Computed values

We ran PBEsol on CsAgCdSe2 [I-4m2] and found that its electron effective mass m* is 0.14 m_0.

We ran PET-OMat-S (machine-learned potential) on In₂Al₄N₃P₃ [P3m1] and found that its arithmetic mean of the Voigt and Reuss shear moduli is 40.92 GPa, its isotropic Young's modulus in the Voigt–Reuss–Hill (VRH) scheme is 107.5 GPa, its elastic tensor component C11 is 142.6 GPa, its elastic tensor component C12 is 61.48 GPa, its elastic tensor component C13 is 65.17 GPa and its elastic tensor component C33 is 205.0 GPa.

We ran PBEsol on PtPdNi₂SiGe₃ [Pm] (-1.6% axial strain in the [001] direction) and found that its DOS near EF (about ±0.2 eV) is 0.307 states/eV per atom, its strain energy is 1.549 meV atom⁻¹ and its uniaxial stress (+ tensile, − compressive) is -2.189 GPa.

When ordered Rb₀.₅Na₀.₅PbSb₀.₂₅As₀.₇₅ [Cm] (+1% (001) biaxial strain) is calculated with SevenNet-l3i5 (machine-learned potential), the atomic volume is 35.3 Å3/atom.

We ran HSE06+BSE on molybdenum(IV) selenide [P6̄m2] (under 1.5 GPa pressure) and found that its median photon energy hν for optical transitions is 3.730 eV.

When Ga2Te5 [Cmc21] is calculated with HSE06+D3, the calculated minimum direct band gap is 1.462 eV. Experimentally, Ga2Te5 (I4/m) has a smallest direct gap of 1.36 eV (film, optical absorption corrected for scattering).

We ran PBEsol on Ta₃WCo₈ [R3m] (without spin polarization) and found that its calculated energy band gap is 0.00 eV.

We ran BEEF-vdW on CrMn₂I₆ [C2/m] (-0.5% (001) biaxial strain) and found that its atomic volume is 36.9 Å3/atom.

When Zr₃CrSi₄C₈ [P1] is calculated with WC (remark: doubtful: it includes the strain energy of another functional's geometry), the heat of formation is 0.02 eV per atom.

We ran HSE06 on Fe₂ZnAl [I4/mmm] (opposite spins on successive (110) layers) and found that its magnetic moment per atom is 0.12 μB/atom.

We ran r2SCAN+rVV10 on Sn₂In₂Te₅ [P3̄m1] and found that its heat of formation is -0.33 eV per atom.

We ran PET-OMat-S (machine-learned potential) on Co3AlNi4 [P2/m] and found that its heat of formation is -0.14 eV per atom.

We ran MS2 on SrCa₄MgSe₆ [C2/m] (remark: doubtful) and found that its electron effective mass m* is 0.41 m_0.

When Sr2Ni3Sb4 [P-4m2] is calculated with HSE06, the DOS near EF (about ±0.2 eV) is 0.368 states/eV per atom.

When TiSiGe [Fdd2] (+3% axial strain in the [100] direction) is calculated with PBEsol, the DOS near EF (about ±0.2 eV) is 0.351 states/eV per atom and the uniaxial stress (+ tensile, − compressive) is 7.043 GPa.

When Pb₂Cd₃SnTe₆ [P3m1] is calculated with PBEsol, the bulk elastic modulus is 51 GPa.

When Zr₂Nb₂CN₃ [Imm2] is calculated with PBEsol, the heat of formation is -1.08 eV per atom.

When Li2Ni3As [R-3m] is calculated with vdW-DF2, the atomic volume is 14.0 Å3/atom.

We ran PET-OMAD-S (machine-learned potential) on face-centered cubic iridium (+1.5% (110) biaxial strain) and found that its atomic volume is 14.4 Å3/atom. Experiment gives unstrained Ir (Fm-3m) a volume of 14.15 Å³/atom (diffraction).

We ran PBEsol on InPbI₃ [Cmcm] and found that its electron effective mass m* is 0.32 m_0.

When Mg2YTaO6 [R3] is calculated with r2SCAN, the bulk elastic modulus is 151 GPa.

We ran PBEsol on LaNiNb₂O₇I [P4/mmm] and found that its atomic volume is 14.6 Å3/atom.

When ordered AuTe₀.₂₅Se₀.₂₅S₁.₅ [P1] is calculated with PET-OMat-S (machine-learned potential) (remark: doubtful: it relaxed to a cell whose proportions differ from the given one's by over 8%; without LO-TO splitting), the highest Γ-point phonon frequency is 374 cm-1.

We ran WC on InGaAsSb [Pmmn] (on the lattice of InAlAsSb) (remark: doubtful) and found that its DOS near EF (about ±0.2 eV) is 0.417 states/eV per atom.